Calculated properties

When sellaite (MgF2) is calculated with HSE06, the computed direct gap E_g^dir is 9.47 eV. Experiment gives it a band gap of 12.2 eV.
We ran HSE06 on Hg2NbCl7 (space group I-4m2) and found that its computed direct gap E_g^dir is 2.19 eV.
We ran HSE06 on Lu3Al5C6 (lutetium aluminum carbide) (space group P31m, no. 157) and found that its computed direct gap E_g^dir is 1.98 eV.
We ran HSE06 on Ga2CuS3Br (space group Cm, no. 8) and found that its computed direct gap E_g^dir is 2.20 eV.
We ran HSE06 on LiRaF3 (lithium radium fluoride) (space group Pm-3m, no. 221) and found that its computed direct gap E_g^dir is 9.10 eV.
When TlLaSe2 (thallium lanthanum selenide) (space group Fd-3m, no. 227) is calculated with HSE06, the computed direct gap E_g^dir is 2.46 eV and the computed energy gap including spin-orbit interaction is 1.94 eV.
We ran HSE06 on TaO2F (space group Cc, no. 9) and found that its computed direct gap E_g^dir is 4.32 eV. When TaO2F (Pm-3m) is measured, the optical gap is 4.1 eV (powder, diffuse reflectance).
We ran HSE06 on AlHg2PSe2 (space group Cmc21, no. 36) and found that its computed direct gap E_g^dir is 1.42 eV and its density is 6.60 g/cm3.
We ran HSE06 on C2ON2 (space group Cmcm) and found that its computed direct gap E_g^dir is 3.31 eV.
When Tl2InTaS4 (thallium indium tantalum sulfide) (space group I-42m, no. 121) is calculated with HSE06, the computed direct gap E_g^dir is 2.63 eV and the computed energy gap including spin-orbit interaction is 2.16 eV.
When KCdCO3F (space group P-6m2, no. 187) is calculated with HSE06, the computed direct gap E_g^dir is 3.84 eV. As measured, it has an optical gap of 5.46 eV (powder, UV-vis diffuse reflectance).
We ran r2SCAN on Lu2O7C2 (space group P42/m, no. 84) and found that its computed direct gap E_g^dir is 4.62 eV.
When CdSb2S3I2 (space group C2/m, no. 12) is calculated with HSE06, the computed direct gap E_g^dir is 1.90 eV.
When BiPS4 (space group P-1) is calculated with HSE06, the computed direct gap E_g^dir is 2.89 eV.
When LiCsTeO3 (space group R3m, no. 160) is calculated with r2SCANh, the computed direct gap E_g^dir is 3.87 eV and the density is 4.34 g/cm3.
When SnSe (tin selenide) (space group Pnma, no. 62) is calculated with HSE06+D3, the computed direct gap E_g^dir is 0.87 eV, the density is 6.54 g/cm3 and the energy relative to competing phases is -119 meV/atom. As measured, it has a smallest direct gap of 1.07 eV (orthorhombic (GeS-type, Pnma), single crystal, 20 K, photoreflectance) and a density of 6.17 g/cm³ (273 K).
When K2ZnBr4 (potassium zinc bromide) (space group P21/m, no. 11) is calculated with HSE06, the computed direct gap E_g^dir is 4.96 eV.
When Cr2S3 (space group R-3c) is calculated with r2SCAN+rVV10, the computed direct gap E_g^dir is 1.01 eV. In experiments on Cr2S3 (R-3), the band gap is 0.98 eV (powder, UV-Vis absorption).
We ran r2SCAN+D4 on SeBr4 (space group I-42m, no. 121) and found that its computed direct gap E_g^dir is 2.03 eV.
When YB3O6 (space group P63/m) is calculated with HSE06, the computed direct gap E_g^dir is 6.05 eV.
When AcZn3N3 (space group R-3) is calculated with HSE06, the computed direct gap E_g^dir is 1.91 eV, the density is 7.64 g/cm3 and the energy relative to competing phases is 104 meV/atom.
We ran HSE06 on KCuS (space group Pnma) and found that its computed direct gap E_g^dir is 2.99 eV.
When Rb3TeF (space group Pm-3m, no. 221) is calculated with HSE06, the computed direct gap E_g^dir is 3.03 eV.
When CoAlV2O8 (space group P2) is calculated with HSE06, the computed direct gap E_g^dir is 2.32 eV.
We ran HSE06 on Ba2SbCl (space group R-3m, no. 166) and found that its computed direct gap E_g^dir is 1.54 eV.
We ran HSE06 on InCs2SbCl6 (space group Fm-3m, no. 225) and found that its computed direct gap E_g^dir is 1.38 eV, its computed energy gap including spin-orbit interaction is 1.00 eV, its density is 3.28 g/cm3 and its energy relative to competing phases is 113 meV/atom.
We ran HSE06 on NH4Cl5 (space group I-42m, no. 121) and found that its computed direct gap E_g^dir is 3.75 eV.
When SnSO4 (space group Pnma, no. 62) is calculated with HSE06, the computed direct gap E_g^dir is 5.38 eV and the density is 3.44 g/cm3. Experimentally, SnSO4 (orthorhombic, Pnma) has a density of 4.15 g/cm³ (298 K).
When MgIn2Se4 (magnesium indium selenide) (space group R-3m, no. 166) is calculated with HSE06, the computed direct gap E_g^dir is 1.28 eV.
When NaIO2F2 (space group Cmcm, no. 63) is calculated with HSE06, the computed direct gap E_g^dir is 6.11 eV.
When Be4IBrF6 (space group Cm, no. 8) is calculated with HSE06, the computed direct gap E_g^dir is 5.94 eV.
When RbLuF4 (space group Cmcm) is calculated with PBE0, the computed direct gap E_g^dir is 8.96 eV and the density is 4.52 g/cm3.